Calculated properties

crystal, system, functional, lattice thermal conductivity along c at 300 K by the Boltzmann equation in PBEsol [W/(m K)], observed
chalcopyrite GeP₂Zn, temperature: 300, PBEsol, 40.59, "thermal conductivity 36 W/(m K) (along c, 300 K)"